Relaxed structures from a DFT study of interstitial Ar in SrBi2Ta2O9 (Cmc21)

They can include metastable forms and reference structures, such as a clean host or a free molecule. Learned potentials proposed many of the starting structures, and made any amorphous part.

A periodic cell (ArBi16O72Sr8Ta16), relaxed in r2SCAN with forces of up to 0.24 eV/Å left:
113
Lattice="0 0 -11.1166 0 11.1055 -5.5583 12.5713 -2.7764 0" pbc="T T T"
O 10.49 8.356 -15.469
O 1.753 8.418 -15.361
O 6.364 8.354 -15.103
O 8.702 4.443 -14.207
O 3.997 7.376 -14.156
O 0.103 6.733 -14.066
Ta 10.54 4.172 -14.033
Ta 2.16 6.965 -13.985
Sr 0.019 9.724 -13.973
Bi 5.073 9.568 -13.575
Bi 7.46 6.818 -13.53
O 2.248 5.444 -12.754
O 10.706 2.663 -12.734
O 10.564 8.309 -12.688
O 1.952 2.712 -12.557
O 10.881 5.533 -12.634
O 5.935 5.622 -12.636
O 1.79 8.239 -12.562
O 6.054 2.634 -12.462
O 6.323 8.327 -12.319
Ar 8.906 3.973 -11.375
O 8.599 6.814 -11.369
O 8.736 0.963 -11.258
O 0.177 4.367 -11.266
O 3.972 9.485 -11.259
O 0.017 9.93 -11.286
Ta 10.561 1.346 -11.212
Sr 0.103 1.395 -11.205
Ta 2.21 4.192 -11.186
Sr 0.022 6.932 -11.184
Ta 10.441 6.945 -11.224
Ta 2.061 9.734 -11.209
O 4.12 3.941 -11.056
Bi 6.312 4.357 -10.825
Bi 7.65 -1.272 -10.748
Bi 4.994 1.267 -10.721
Bi 4.821 7.413 -10.677
O 2.172 0.128 -9.995
O 2.196 5.713 -9.966
O 10.993 0.001 -9.862
O 10.56 8.385 -9.895
O 10.688 2.742 -9.83
O 1.849 2.855 -9.785
O 10.834 5.572 -9.839
O 1.699 8.409 -9.826
O 6.295 8.522 -9.562
O 6.302 -0.055 -9.542
O 6.188 2.574 -9.464
O 5.826 5.842 -9.284
O 8.687 -1.014 -8.61
Ta 10.538 -1.38 -8.454
O 0.048 1.149 -8.536
O 0.098 6.732 -8.451
O 3.901 7.597 -8.546
Ta 2.133 1.388 -8.423
O 4 1.558 -8.397
Sr 0.04 4.194 -8.434
Ta 10.44 4.185 -8.421
Ta 2.086 6.975 -8.411
Sr 0.004 9.741 -8.423
O 8.627 4.478 -8.341
Bi 7.54 1.255 -8.026
Bi 7.447 6.694 -8.03
Bi 5.029 9.582 -7.913
Bi 4.917 3.91 -7.751
O 2.055 -0.135 -7.208
O 2.283 5.448 -7.202
O 10.921 -0.024 -7.073
O 10.558 2.734 -7.107
O 10.939 5.52 -7.066
O 10.496 8.278 -7.14
O 1.772 2.703 -7.027
O 1.731 8.268 -6.99
O 6.336 -0.086 -6.784
O 6.313 8.22 -6.789
O 6.357 2.658 -6.739
O 6.252 5.414 -6.733
O 0.103 4.412 -5.765
O 8.656 6.538 -5.772
O 8.67 1.054 -5.746
Ta 10.501 1.367 -5.672
O 3.996 3.741 -5.675
Ta 10.49 6.928 -5.68
O 4.007 9.388 -5.732
O 0.053 9.989 -5.728
Sr 0.022 1.367 -5.639
Ta 2.097 4.16 -5.639
Sr 0.026 6.938 -5.638
Ta 2.121 9.707 -5.648
Bi 7.625 4.311 -5.271
Bi 7.584 -1.24 -5.219
Bi 5.07 1.424 -5.24
Bi 5.056 7.106 -5.209
O 2.063 0.118 -4.424
O 10.606 2.805 -4.36
O 2.188 5.654 -4.408
O 10.955 0.033 -4.287
O 10.939 5.575 -4.3
O 1.739 2.86 -4.237
O 6.352 2.825 -4.06
O 6.274 5.55 -4.087
O 6.361 0.118 -3.99
O 3.999 1.677 -3.137
O 8.684 -0.96 -2.95
Ta 10.51 -1.355 -2.874
O 0.083 1.183 -2.876
Ta 2.15 1.39 -2.878
Bi 4.973 3.979 -2.814
Sr 0.07 4.185 -2.834
Bi 7.504 1.269 -2.416
O 2.203 -0.118 -1.654
O 10.974 -0.047 -1.484
O 6.338 -0.063 -1.132

A periodic cell (ArBi16O72Sr8Ta16, charge +2), relaxed in r2SCAN with forces of up to 0.15 eV/Å left:
113
Lattice="0 0 -11.1166 0 11.1055 -5.5583 12.5713 -2.7764 0" pbc="T T T"
O 10.579 8.338 -15.448
O 1.812 8.355 -15.375
O 6.323 8.494 -15.149
O 8.653 4.551 -14.195
O 0.067 6.644 -14.089
Ta 10.5 4.166 -14.023
Ta 2.081 6.914 -13.976
O 4.003 7.301 -14.008
Sr 0.03 9.714 -13.987
Bi 5.049 3.991 -13.555
Bi 7.623 6.81 -13.595
Bi 5.096 9.772 -13.62
O 2.192 5.402 -12.77
O 10.482 2.72 -12.703
O 10.551 8.254 -12.698
O 1.766 2.651 -12.581
O 10.928 5.482 -12.637
O 1.721 8.193 -12.577
O 6.322 8.296 -12.484
O 6.271 5.535 -12.423
O 6.371 2.758 -12.309
O 3.979 9.341 -11.497
O 8.665 6.57 -11.446
O 8.668 1.016 -11.294
O 4 3.751 -11.346
O 0.072 4.366 -11.33
Bi 4.875 7.186 -11.349
O 0.057 9.87 -11.252
Sr 0.012 1.339 -11.21
Ta 10.531 1.354 -11.233
Ta 2.143 4.125 -11.211
Sr 0.014 6.905 -11.177
Ta 10.503 6.896 -11.241
Ta 2.121 9.692 -11.223
Bi 5.045 1.582 -10.804
Bi 7.499 4.294 -10.762
Bi 7.644 -1.167 -10.716
O 2.085 0.085 -9.977
O 2.152 5.622 -9.973
O 10.916 0 -9.86
O 10.637 2.773 -9.911
O 10.562 8.361 -9.931
O 1.777 2.821 -9.805
O 5.999 5.55 -9.774
O 10.835 5.532 -9.839
O 6.057 8.334 -9.76
O 1.852 8.356 -9.806
O 6.351 0.136 -9.541
O 6.311 2.816 -9.546
O 8.663 -1.065 -8.628
O 8.593 4.171 -8.62
O 0.038 1.161 -8.507
O 3.99 1.653 -8.476
O 0.078 6.712 -8.476
Ar 8.643 7.005 -8.471
Ta 10.519 -1.395 -8.448
Ta 2.079 1.363 -8.433
Sr 0.018 4.144 -8.419
Ta 10.42 4.116 -8.446
Ta 2.062 6.903 -8.424
Sr 0.01 9.674 -8.416
O 3.981 7.19 -8.314
Bi 6.013 6.914 -8.238
Bi 7.577 1.329 -8.002
Bi 4.829 3.729 -7.94
Bi 4.843 9.963 -7.821
O 2.074 -0.153 -7.216
O 2.124 5.367 -7.213
O 10.894 -0.066 -7.056
O 10.543 2.67 -7.128
O 10.79 5.479 -7.059
O 10.566 8.303 -7.073
O 1.739 2.665 -7.033
O 1.769 8.213 -7.012
O 6.208 8.445 -6.89
O 6.353 -0.059 -6.777
O 6.292 2.654 -6.785
O 6.046 5.468 -6.789
O 3.967 3.663 -5.772
O 3.999 9.512 -5.752
O 8.662 0.922 -5.669
O 0.065 4.362 -5.69
Sr 0.009 6.907 -5.661
Ta 2.076 9.693 -5.653
O 0.066 9.893 -5.749
Sr 0.033 1.33 -5.633
Ta 10.508 1.33 -5.643
Ta 2.108 4.133 -5.649
Ta 10.453 6.894 -5.639
O 8.647 6.55 -5.438
Bi 7.598 -1.142 -5.174
Bi 7.563 4.484 -5.208
Bi 5.061 1.564 -5.147
Bi 4.903 7.203 -4.971
O 2.192 0.071 -4.439
O 10.506 2.8 -4.363
O 2.23 5.629 -4.423
O 10.965 0.005 -4.279
O 10.983 5.55 -4.285
O 1.776 2.803 -4.241
O 6.36 2.86 -3.966
O 6.226 5.67 -4.001
O 6.317 0.072 -3.936
O 8.697 -0.972 -3.022
Ta 10.529 -1.393 -2.879
O 0.073 1.107 -2.945
Ta 2.128 1.377 -2.874
O 4.031 1.634 -2.914
Sr 0.048 4.13 -2.853
Bi 7.602 1.286 -2.445
O 2.181 -0.178 -1.686
O 10.924 -0.043 -1.517
O 6.268 0.061 -1.182

A periodic cell (ArBi16O72Sr8Ta16, charge +1, atomic moments summing to 0.9 μB), relaxed in r2SCAN with forces of up to 0.11 eV/Å left:
113
Lattice="0 0 -11.1166 0 11.1055 -5.5583 12.5713 -2.7764 0" pbc="T T T"
O 10.477 8.369 -15.472
O 1.761 8.426 -15.357
O 6.378 8.35 -15.093
O 8.692 4.477 -14.209
O 0.086 6.747 -14.063
O 4.005 7.359 -14.137
Ta 10.533 4.183 -14.02
Ta 2.16 6.971 -13.98
Sr 0.021 9.721 -13.965
Bi 5.07 9.544 -13.573
Bi 7.505 6.811 -13.521
O 2.22 5.446 -12.763
O 10.649 2.693 -12.711
O 10.588 8.312 -12.692
O 1.91 2.714 -12.561
O 10.862 5.538 -12.622
O 5.999 5.558 -12.615
O 1.795 8.247 -12.559
O 6.052 2.674 -12.47
O 6.328 8.299 -12.322
O 8.606 6.848 -11.385
O 8.72 0.967 -11.274
Ar 8.793 4.014 -11.304
O 0.15 4.396 -11.274
O 3.988 9.463 -11.25
O 0.031 9.926 -11.271
Sr 0.09 1.394 -11.205
Ta 10.541 1.36 -11.206
Ta 2.15 4.199 -11.192
Sr 0.017 6.963 -11.176
Ta 10.445 6.96 -11.219
Ta 2.07 9.741 -11.207
O 4.062 3.923 -11.08
Bi 6.16 4.27 -10.904
Bi 7.646 -1.285 -10.75
Bi 4.938 1.204 -10.672
Bi 4.825 7.408 -10.695
O 2.173 0.141 -10.008
O 2.174 5.717 -9.973
O 10.983 0.014 -9.858
O 10.546 8.406 -9.898
O 10.66 2.763 -9.833
O 1.808 2.867 -9.786
O 10.821 5.588 -9.831
O 1.737 8.421 -9.813
O 6.302 8.494 -9.559
O 6.297 -0.06 -9.523
O 6.203 2.605 -9.544
O 5.926 5.757 -9.381
O 8.686 -1 -8.567
Ta 10.544 -1.37 -8.45
O 0.056 1.149 -8.541
O 4.005 1.564 -8.474
O 0.105 6.748 -8.458
O 3.947 7.528 -8.544
Ta 2.121 1.397 -8.429
Sr 0.04 4.208 -8.427
Ta 10.449 4.197 -8.41
Ta 2.1 6.97 -8.412
Sr 0.018 9.741 -8.421
O 8.64 4.509 -8.275
Bi 7.597 1.211 -7.973
Bi 7.51 6.653 -8.004
Bi 5.046 9.55 -7.909
Bi 4.913 3.906 -7.737
O 2.076 -0.129 -7.212
O 2.278 5.443 -7.205
O 10.939 -0.019 -7.073
O 10.575 2.739 -7.108
O 10.959 5.531 -7.061
O 10.498 8.288 -7.141
O 1.79 2.703 -7.023
O 1.762 8.269 -6.99
O 6.353 -0.115 -6.766
O 6.343 2.63 -6.761
O 6.343 8.221 -6.767
O 6.245 5.419 -6.743
O 8.678 1.049 -5.802
O 0.101 4.419 -5.763
O 8.661 6.532 -5.807
Ta 10.515 1.376 -5.671
O 4.005 3.754 -5.666
Ta 10.505 6.934 -5.677
O 4.023 9.422 -5.711
O 0.054 9.989 -5.726
Sr 0.027 1.371 -5.635
Ta 2.094 4.17 -5.634
Sr 0.035 6.953 -5.631
Ta 2.131 9.713 -5.647
Bi 5.088 1.377 -5.254
Bi 7.64 4.311 -5.255
Bi 7.598 -1.276 -5.201
Bi 5.062 7.1 -5.206
O 2.083 0.135 -4.433
O 10.584 2.809 -4.353
O 2.179 5.666 -4.412
O 10.951 0.043 -4.288
O 10.929 5.588 -4.295
O 1.731 2.874 -4.233
O 6.349 2.813 -4.082
O 6.28 5.557 -4.08
O 6.37 0.1 -3.984
O 3.996 1.719 -3.14
Ta 10.518 -1.344 -2.868
O 8.685 -0.932 -2.936
O 0.076 1.183 -2.889
Ta 2.14 1.399 -2.875
Bi 4.931 3.932 -2.89
Sr 0.055 4.203 -2.837
Bi 7.539 1.221 -2.398
O 2.201 -0.114 -1.662
O 10.972 -0.028 -1.486
O 6.334 -0.068 -1.127

A periodic cell (ArBi16O72Sr8Ta16, charge +2), relaxed in r2SCAN with forces of up to 0.29 eV/Å left:
113
Lattice="0 0 -11.1166 0 11.1055 -5.5583 12.5713 -2.7764 0" pbc="T T T"
O 1.763 8.317 -15.376
O 10.581 8.297 -15.437
O 6.335 8.574 -15.266
O 4.019 7.563 -14.268
O 8.655 4.302 -14.177
O 0.078 6.712 -14.054
Ta 10.49 4.145 -13.975
Bi 7.778 7.578 -14.011
Sr 0.034 9.662 -13.951
Ta 2.095 6.873 -13.946
Bi 5.094 9.743 -13.593
O 3.963 6.513 -13.262
O 10.597 2.655 -12.682
O 10.429 8.166 -12.667
O 1.705 2.649 -12.569
O 1.823 5.36 -12.647
O 10.841 5.44 -12.56
O 1.767 8.219 -12.581
Ar 6.498 5.451 -12.522
O 6.373 8.335 -12.525
O 6.187 2.671 -12.44
O 3.946 3.739 -11.407
O 8.609 1.078 -11.326
O 4.007 9.294 -11.271
O 0.062 9.893 -11.283
Ta 10.491 1.35 -11.192
Ta 2.096 4.103 -11.184
Sr 0.036 6.848 -11.203
Ta 10.477 6.864 -11.155
Ta 2.095 9.658 -11.202
Sr 0.013 1.334 -11.139
O 12.544 1.482 -11.067
Bi 7.661 -1.031 -10.942
O 8.68 6.466 -10.943
Bi 5.101 1.586 -10.765
Bi 4.947 7.321 -10.683
Bi 7.909 4.27 -10.393
O 2.123 0.013 -9.904
O 10.409 2.83 -9.913
O 2.193 5.555 -9.902
O 10.568 8.344 -9.888
O 10.728 -0.025 -9.772
O 1.774 2.736 -9.785
O 10.99 5.517 -9.78
O 1.737 8.302 -9.819
O 6.4 0.128 -9.561
O 6.367 8.463 -9.55
O 6.404 2.829 -9.492
O 6.368 5.571 -9.519
O 8.6 -1.399 -8.552
O 4.01 7.325 -8.586
O 4.05 1.65 -8.476
O 0.064 6.585 -8.485
O 12.561 -1.658 -8.429
Ta 10.553 -1.438 -8.387
Ta 2.217 1.352 -8.411
Sr 0.05 4.058 -8.375
Ta 10.639 4.116 -8.378
O 8.71 4.477 -8.424
Ta 2.154 6.905 -8.411
Sr 0.049 9.69 -8.393
Bi 7.563 6.873 -8.08
Bi 7.587 1.324 -7.988
Bi 5.106 4.096 -8.006
Bi 5.037 9.668 -7.952
O 2.171 -0.147 -7.151
O 10.548 2.628 -7.13
O 2.209 5.434 -7.136
O 10.51 8.216 -7.13
O 10.816 -0.12 -7
O 1.789 2.651 -7.016
O 10.95 5.437 -7.003
O 1.749 8.205 -7.03
O 6.328 0.012 -6.774
O 6.359 2.721 -6.822
O 6.285 5.557 -6.826
O 6.357 8.313 -6.843
O 4 9.392 -5.823
O 4.026 3.755 -5.743
O 0.083 4.309 -5.724
O 8.677 6.578 -5.698
O 0.056 9.896 -5.719
O 8.65 1.047 -5.632
Sr 0.043 1.336 -5.618
Ta 10.509 1.338 -5.607
Ta 2.164 4.097 -5.638
Sr 0.073 6.863 -5.576
Ta 10.537 6.889 -5.638
Ta 2.131 9.649 -5.616
Bi 5.088 1.555 -5.375
Bi 5.121 7.101 -5.383
Bi 7.646 -1.133 -5.145
Bi 7.602 4.477 -5.124
O 2.112 0.008 -4.356
O 10.912 -0.024 -4.252
O 10.634 2.765 -4.327
O 2.192 5.556 -4.326
O 1.797 2.776 -4.232
O 10.895 5.528 -4.249
O 6.41 5.895 -4.086
O 6.307 0.139 -4.01
O 6.258 2.861 -4.037
O 8.637 -1.067 -3.005
Ta 10.48 -1.415 -2.855
O 0.033 1.122 -2.921
O 3.959 1.632 -2.903
Sr 0.007 4.129 -2.853
Ta 2.03 1.314 -2.841
Bi 4.673 3.616 -2.586
Bi 7.506 1.408 -2.531
O 2.107 -0.153 -1.6
O 10.87 -0.103 -1.45
O 6.292 -0.007 -1.24

A periodic cell (ArBi16O72Sr8Ta16), relaxed in r2SCAN with forces of up to 0.14 eV/Å left:
113
Lattice="0 0 -11.1166 0 11.1055 -5.5583 12.5713 -2.7764 0" pbc="T T T"
O 10.473 8.388 -15.512
O 1.67 8.366 -15.427
O 6.232 8.414 -15.139
O 12.55 3.891 -14.119
O 3.92 7.334 -14.11
Ta 10.477 4.179 -14.029
O 8.609 4.58 -14.016
Ta 2.073 6.957 -14.036
Sr 12.563 6.973 -14.031
Bi 4.934 3.99 -13.472
Bi 7.494 6.862 -13.49
Bi 4.888 9.48 -13.523
O 2.069 5.477 -12.756
O 10.458 2.715 -12.731
O 10.919 5.51 -12.658
O 1.69 8.294 -12.662
O 10.523 8.271 -12.745
O 1.664 2.736 -12.62
O 6.277 2.701 -12.357
O 6.231 5.505 -12.305
O 6.229 8.22 -12.332
O 8.582 1.011 -11.362
O 8.668 6.623 -11.436
O 3.933 9.301 -11.367
O 0.067 10.049 -11.393
Ta 10.414 1.379 -11.251
O 12.544 1.638 -11.262
O 3.926 3.791 -11.327
Sr 0.076 6.914 -11.303
Ta 10.515 6.946 -11.28
Sr 12.535 -1.389 -11.227
Ta 2.065 4.157 -11.232
Ta 2.086 9.738 -11.247
Bi 7.425 -1.287 -10.848
Bi 4.999 1.62 -10.759
Bi 7.569 4.39 -10.818
Bi 5.002 7.082 -10.758
O 2.112 0.067 -9.979
O 2.15 5.641 -9.977
O 11.193 5.628 -9.965
O 10.82 0.038 -9.862
O 1.681 2.829 -9.872
O 10.36 2.835 -9.927
O 1.741 8.401 -9.864
O 10.489 8.361 -9.943
O 6.155 0.011 -9.618
O 6.33 2.892 -9.567
O 6.288 5.663 -9.568
O 6.259 8.424 -9.56
O 8.936 5.126 -9.095
O 0.029 6.723 -8.665
O 0.021 1.154 -8.551
O 3.924 1.814 -8.642
Ta 10.618 4.287 -8.604
Ta 10.45 -1.369 -8.474
O 8.589 -1.101 -8.495
Ta 2.083 1.407 -8.47
Sr 12.568 1.401 -8.469
Ta 2.108 6.974 -8.47
O 3.956 7.327 -8.499
Sr 0.039 9.798 -8.44
Bi 7.391 0.976 -8.041
Bi 4.993 3.958 -7.952
Bi 7.503 6.796 -8.015
Bi 4.971 9.557 -7.995
Ar 8.383 3.504 -7.301
O 2.216 -0.067 -7.218
O 10.804 2.717 -7.185
O 2.04 5.479 -7.2
O 10.458 8.27 -7.178
O 10.905 -0.048 -7.101
O 1.708 2.731 -7.078
O 10.881 5.514 -7.104
O 1.649 8.265 -7.087
O 6.086 2.476 -6.835
O 6.274 5.447 -6.776
O 6.245 8.287 -6.761
O 6.161 -0.202 -6.746
O 8.656 0.982 -5.864
O 3.954 3.802 -5.79
O 3.907 9.3 -5.809
Sr 12.57 -1.346 -5.654
Ta 10.483 1.397 -5.739
Sr 12.542 4.12 -5.687
Ta 2.098 4.164 -5.681
O 8.61 6.571 -5.743
Ta 10.452 6.933 -5.696
O 12.562 7.188 -5.749
Ta 2.059 9.71 -5.686
O 0.04 4.335 -5.611
Bi 7.508 -1.227 -5.183
Bi 4.958 1.547 -5.206
Bi 4.947 7.141 -5.228
Bi 7.445 4.456 -4.881
O 2.146 0.091 -4.402
O 10.388 2.85 -4.411
O 2.153 5.647 -4.426
O 10.828 0.036 -4.315
O 1.788 2.816 -4.282
O 10.857 5.583 -4.316
O 6.257 0.108 -4.024
O 6.195 2.857 -3.958
O 6.116 5.723 -3.87
O 12.567 -1.586 -2.975
O 8.594 -1.042 -3.006
Ta 10.447 -1.359 -2.922
Ta 2.108 1.418 -2.881
Sr 12.552 1.365 -2.906
O 3.949 1.766 -2.84
Bi 7.487 1.24 -2.433
O 2.084 -0.102 -1.646
O 10.843 -0.036 -1.523
O 6.236 -0.094 -1.258

A periodic cell (ArBi16O72Sr8Ta16, charge +2), relaxed in r2SCAN with forces of up to 0.15 eV/Å left:
113
Lattice="0 0 -11.1166 0 11.1055 -5.5583 12.5713 -2.7764 0" pbc="T T T"
O 10.461 8.38 -15.468
O 1.767 8.433 -15.355
O 6.386 8.345 -15.08
O 8.675 4.5 -14.207
O 0.066 6.763 -14.056
O 4.009 7.347 -14.12
Ta 10.52 4.19 -14.005
Ta 2.158 6.98 -13.976
Sr 0.022 9.719 -13.955
Bi 5.064 9.516 -13.567
Bi 7.54 6.801 -13.502
O 2.19 5.457 -12.762
O 10.59 2.722 -12.689
O 10.629 8.321 -12.691
O 1.875 2.724 -12.567
O 6.032 5.527 -12.555
O 10.838 5.543 -12.609
O 1.794 8.259 -12.559
O 6.058 2.748 -12.509
O 6.327 8.273 -12.316
O 8.616 6.901 -11.412
O 8.7 0.97 -11.308
O 0.113 4.42 -11.275
O 4.002 9.444 -11.251
O 0.038 9.917 -11.25
Sr 0.079 1.398 -11.202
Ta 10.517 1.375 -11.199
Ar 8.66 4.065 -11.222
Ta 2.087 4.209 -11.197
Sr 0.008 6.99 -11.168
Ta 10.457 6.977 -11.211
Ta 2.087 9.745 -11.203
O 4.001 3.914 -11.086
Bi 6.033 4.188 -11
Bi 7.626 -1.301 -10.759
Bi 4.837 7.376 -10.7
Bi 4.876 1.131 -10.62
O 2.193 0.154 -10.014
O 2.148 5.72 -9.972
O 10.961 0.028 -9.85
O 10.534 8.424 -9.894
O 10.621 2.785 -9.836
O 1.776 2.877 -9.789
O 10.797 5.602 -9.823
O 1.773 8.428 -9.803
O 6.215 2.652 -9.654
O 6.061 5.63 -9.554
O 6.308 8.45 -9.554
O 6.286 -0.063 -9.511
O 0.068 1.151 -8.554
O 8.68 -1.002 -8.512
O 4.008 1.574 -8.521
O 0.1 6.769 -8.466
O 3.985 7.447 -8.535
Ta 10.542 -1.362 -8.444
Ta 2.102 1.405 -8.429
Sr 0.035 4.225 -8.419
Ta 10.47 4.207 -8.395
Ta 2.114 6.971 -8.413
Sr 0.034 9.743 -8.423
O 8.662 4.531 -8.195
Bi 7.595 6.615 -7.961
Bi 7.649 1.165 -7.934
Bi 5.07 9.524 -7.917
Bi 4.923 3.905 -7.736
O 2.084 -0.115 -7.206
O 2.252 5.447 -7.201
O 10.954 -0.014 -7.071
O 10.598 2.744 -7.103
O 10.986 5.546 -7.052
O 10.51 8.3 -7.138
O 1.808 2.711 -7.023
O 1.787 8.278 -6.992
O 6.37 -0.146 -6.751
O 6.332 2.601 -6.796
O 6.244 5.428 -6.77
O 6.375 8.233 -6.738
O 8.668 6.54 -5.856
O 8.684 1.047 -5.835
Ta 10.529 1.383 -5.665
O 4.016 3.785 -5.661
O 0.097 4.42 -5.748
Ta 10.528 6.942 -5.669
O 4.039 9.457 -5.686
O 0.054 9.997 -5.709
Sr 0.032 1.374 -5.629
Ta 2.095 4.18 -5.631
Sr 0.042 6.962 -5.622
Ta 2.143 9.719 -5.646
Bi 5.107 1.33 -5.272
Bi 7.6 -1.336 -5.206
Bi 7.65 4.298 -5.238
Bi 5.073 7.104 -5.204
O 2.095 0.141 -4.429
O 2.172 5.674 -4.407
O 10.944 0.051 -4.285
O 10.564 2.813 -4.344
O 10.912 5.601 -4.289
O 1.736 2.883 -4.231
O 6.343 2.794 -4.123
O 6.284 5.556 -4.077
O 6.372 0.056 -3.988
O 3.999 1.742 -3.14
Bi 4.898 3.915 -2.994
Ta 10.535 -1.335 -2.858
O 8.687 -0.905 -2.903
O 0.071 1.19 -2.899
Ta 2.14 1.408 -2.874
Sr 0.045 4.218 -2.845
Bi 7.598 1.138 -2.403
O 2.197 -0.102 -1.658
O 10.975 -0.007 -1.484
O 6.333 -0.078 -1.141
